Computed values

When K2SiAs2 (Ibam) is calculated with HSE06, the computed minimum direct band gap is 2.09 eV.

When CuTaO3 (R-3c) is calculated with r²SCAN+U, the computed minimum direct band gap is 1.64 eV. When CuTaO3 (R-3c) is measured, the band gap is 2.23 eV (powder, diffuse reflectance).